Simulation summary

Within hybrid DFT (HSE06), Ba2HfOS3 (Immm) is found to have a volume of 24.2 Å³/atom.
KNaZnTe<sub>2</sub> (I-4m2, no. 119) was studied in PET-OMat-S (machine-learned potential), where its volume equals 32.6 Å³/atom.
CaZnLaAg (P4mm, no. 99) was studied in hybrid DFT (HSE06), where its volume equals 27.0 Å³/atom.
VWCN (Amm2, no. 38) was studied in DFT (PBEsol), where its volume equals 9.4 Å³/atom.
AgAlO<sub>2</sub> (I-42d, no. 122) was studied in r²SCAN+D3(BJ)-ATM, where its volume equals 12.5 Å³/atom. Experimentally, AgAlO2 (P63/mmc) has a volume of 11.09 Å³/atom (diffraction).
Within DFT (r2SCAN), Y<sub>6</sub>PO<sub>12</sub> (R-3, no. 148) is found to have a volume of 12.9 Å³/atom.
MgZn<sub>3</sub>S<sub>2</sub>Se<sub>2</sub> (R3m, no. 160) was studied in DFT (r2SCAN), where its volume equals 17.9 Å³/atom.
Within SevenNet-0 (machine-learned potential), MoPt<sub>3</sub> (I4/mmm, no. 139) is found to have a volume of 15.6 Å³/atom.
RbKLi2S2 (P4mm) was studied in GAM, where its volume equals 23.5 Å³/atom.
Within SevenNet-0 (machine-learned potential), B<sub>5</sub>PAsSb<sub>3</sub> (R3m, no. 160) is found to have a volume of 16.3 Å³/atom.
Sc<sub>2</sub>Ni<sub>2</sub>Ge (Immm, no. 71) was studied in r²SCAN+rVV10, where its volume equals 15.5 Å³/atom.
Within DFT (PBEsol), Hf<sub>2</sub>Ta<sub>3</sub>Pt (R-3m, no. 166) is found to have a volume of 18.7 Å³/atom.